We ran r²SCAN+rVV10 on NiH3IO6·6H2O [Pc, No. 7] and found that its oxygen 2p occupation number per atom is 5.0 and its O 2p-band center vs. VBM (occupied states) is -4.19 eV.
We ran DFT (r2SCAN) on Mn5Si3-type Y5Si3 and found that its yttrium 4d occupation number per atom is 2.0, its occupied Y 4d band center relative to the Fermi level is -1.87 eV, its silicon 3p occupation number per atom is 3.2 and its occupied Si 3p band center relative to the Fermi level is -2.10 eV.
We ran r²SCAN shifted to the HSE06 gap on CsRbTlF3 [P21/m, No. 11] and found that its lowest photon energy with direct absorption coefficient α_dir ≥ 1 μm⁻¹ is 4.82 eV, its calculated energy difference ΔE (absorption onset minus band gap) is 0.48 eV, its lowest photon energy with direct absorption coefficient α_dir ≥ 10 μm⁻¹ is 4.91 eV, its α_dir(589 nm) is 0.00 per μm and its limiting efficiency of a 0.5-micrometre-thick solar cell based on the direct absorption spectrum is 0.0 %.
We ran DFT (r2SCAN) on Mg4Rh2GaAl [P-6m2, No. 187] and found that its unscreened Drude plasma energy is 5.65 eV, its lowest principal unscreened plasma frequency is 4.20 eV, its lowest bulk plasmon energy is 14.25 eV, its plasmonic FOM (−Re ε/Im ε) at 633 nm is 0.07, its absorptance averaged over the solar spectrum in the opaque limit is 37 % and its daylight transmittance of a 10 nm film is 29 %.
We ran DFT (r2SCAN) on TiNb6In2 [C2/m, No. 12] and found that its mean Bader effective charge QB of Ti is 1.01 e, its mean Bader effective charge QB of Nb is 0.04 e and its mean Bader effective charge QB of In is -0.63 e.
We ran r²SCAN+rVV10 on Ba5Hg2Sb4O2 [C2/m, No. 12] and found that its Ba 5d contribution to N(EF) in states per eV per Ba atom is 0.041, its Hg 5d contribution to N(EF) in states per eV per Hg atom is 0.009, its Sb 5s contribution to N(EF) in states per eV per Sb atom is 0.003, its Sb 5p contribution to N(EF) in states per eV per Sb atom is 0.15 and its O 2p contribution to N(EF) in states per eV per O atom is 0.014.
We ran DFT (r2SCAN) on Mg6AuIn [P-6m2, No. 187] and found that its Re(ε) at 633 nm is -23 and its ε″(633 nm) is 20.
When Ti2IBr2Cl [Pmn21, No. 31] is calculated with r²SCAN+U+rVV10 shifted to the HSE06 gap, the refractive index n (λ → ∞) is 1.98, the clamped-ion dielectric permittivity ε(∞) is 3.94, the n(589 nm) is 2.06, the Δn(λ → ∞) is 0.102, the double refraction for 589 nm light is 0.161 and the lowest photon energy with direct absorption coefficient α_dir ≥ 1 μm⁻¹ is 2.74 eV.
We ran DFT (r2SCAN) on 151Eu Mössbauer spectroscopy of EuRuGa [P4/nmm, No. 129] and found that its Eu IS vs. EuF3 is -5.1 mm/s, its Eu quadrupole coupling constant is -0.68 mm/s, its main component Vzz of the EFG tensor at Eu is -0.54 ×10²¹ V/m² and its europium electric field gradient (EFG) asymmetry parameter is 0.00.
When Tl2PaPu2S6 [C2/m, No. 12] is calculated with r²SCAN+rVV10, the conduction-band density-of-states effective mass is 16 m_e, the conduction band effective density of states Nc at 300 K is 1.6e+21 cm⁻³, the energy separation to the next conduction band of the same spin is 0.02 eV, the density of states effective mass of holes is 16 m_e, the effective valence band density of states (300 K) is 1.6e+21 cm⁻³ and the spacing between the uppermost valence band and the next one of like spin is 0.63 eV.
We ran DFT (r2SCAN) on Ti4C2S [Cmcm, No. 63] and found that its average volume per atom is 12.3 Å^3/atom.
When BiMg2CrO6 [Cmcm] is calculated with r²SCAN+U shifted to the HSE06 gap, the refractive index at 589 nm for light polarized along a is 2.11, the refractive index nb at 589 nm is 1.99 and the RI at 589 nm (along c) is 2.17.
When Mg2ZrNbN4 [P2/m] is calculated with DFT (r2SCAN), the λ at the reflectance dip is 720 nm and the reflectance at the dip minimum is 8 %.
We ran r²SCAN+U on CaLaCr2O6 [Pmn21, No. 31] and found that its elastic constant C44 is 88.0 GPa, its elastic constant C55 is 96.3 GPa and its elastic constant C66 is 109 GPa.
We ran DFT (r2SCAN) on Ca2RhGa6 [C2/m, No. 12] and found that its elastic constant C44 is 58.7 GPa, its elastic constant C55 is 45.7 GPa, its elastic constant C66 is 44.0 GPa, its elastic constant C15 is -1.5 GPa, its elastic constant C25 is 7.4 GPa and its elastic constant C35 is 5.8 GPa.
We ran hybrid DFT (HSE06) on Ba3NiTa2O9 [P-3m1, No. 164] and found that its calculated Eg^dir is 5.16 eV and its calculated band gap with SOC is 4.83 eV.
When Pt6AgZn10 [P-31m, No. 162] is calculated with DFT (r2SCAN), the Re(ε) at 633 nm is -14 and the ε″(633 nm) is 9.2.
We ran DFT (r2SCAN) on Sm2SiO4Te [Pbcm, No. 57] and found that its main component Vzz of the EFG tensor at Si is 2.37 ×10²¹ V/m², its silicon electric field gradient (EFG) asymmetry parameter is 0.13, its main component Vzz of the EFG tensor at Te is 6.96 ×10²¹ V/m² and its tellurium electric field gradient (EFG) asymmetry parameter is 0.09.
When C14H28CoN2O12 [P-1, No. 2] is calculated with r²SCAN+U+rVV10, the elastic constant C45 is 7.6 GPa, the elastic constant C46 is -6.1 GPa and the elastic constant C56 is -3.0 GPa.
We ran hybrid DFT (HSE06) on vaterite CaCO3 [C2/c] and found that its calculated Eg^dir is 7.11 eV and its calculated band gap with SOC is 7.06 eV.
We ran r²SCAN+U+rVV10 on TlCdCo2Cl8 [P-1] and found that its Co 3d-band center vs. VBM (occupied states) is -3.48 eV, its chlorine 3p occupation number per atom is 5.5 and its Cl 3p-band center vs. VBM (occupied states) is -1.92 eV.
When Mg4Cu3 [P6/mmm, No. 191] is calculated with DFT (r2SCAN), the colour parameter L* is 94, the colour parameter a* is -1, the CIE 1976 b* coordinate is 6 and the chroma in the CIE L*a*b* colour space is 6.
We ran DFT (r2SCAN) on Mg3Ti2VN6 [P-1, No. 2] and found that its heat of formation is -1.43 eV per atom.
When Sb2Br9 [P-3m1, No. 164] is calculated with r²SCAN+rVV10 (remark: elastically unstable), the elastic constant C11 is 22.8 GPa, the elastic constant C12 is 11.8 GPa, the elastic constant C13 is 5.0 GPa, the elastic constant C33 is 13.0 GPa, the elastic constant C44 is -4.5 GPa and the elastic constant C14 is -5.6 GPa.
When Ti2VAl2 [Amm2] is calculated with DFT (r2SCAN), the mean Bader effective charge QB of Ti is 0.69 e, the mean Bader effective charge QB of V is -0.10 e and the mean Bader effective charge QB of Al is -0.64 e.
When FePt2O6 [P-31m, No. 162] is calculated with hybrid DFT (HSE06), the calculated band gap in one spin channel is 2.68 eV.
We ran r²SCAN+rVV10 on C4H10N16O8 [P-1, No. 2] and found that its average volume per atom is 9.2 Å^3/atom. When it is measured, the volume is 9.86 Å³/atom (298 K, diffraction).
We ran DFT (r2SCAN) on MgTa3B8 [P6/mmm] (remark: metallic, and in good metals electrons carry most of the heat) and found that its electronic contribution to the thermal conductivity (WF law, PBEsol, 300 K) is 41 W/m-K, its ratio of bulk modulus to shear modulus is 1.23, its speed of sound (longitudinal) is 7.30 km/s, its transverse elastic wave velocity vt is 4.55 km/s, its average speed of sound is 5.02 km/s, its TD is 712 K and its lower limit of lattice thermal conductivity is 2.1 W/m-K.
We ran DFT (r2SCAN) on Mn2SnS4 [P2/m, No. 10] and found that its mean atoms-in-molecules (AIM) basin volume for Mn is 10.6 Å³, its mean atoms-in-molecules (AIM) basin volume for Sn is 18.3 Å³ and its mean atoms-in-molecules (AIM) basin volume for S is 25.9 Å³.
We ran DFT (r2SCAN) on Na2Bi(AsO4)(CO3) [P21/m, No. 11] and found that its heat of formation is -1.65 eV per atom.
When RbCdTiCl6 [Cc, No. 9] is calculated with r²SCAN+U+rVV10, the spontaneous magnetization is 0.044 T.
When Ni5Zn [P-62m] is calculated with DFT (r2SCAN), the heat of formation is -0.03 eV per atom.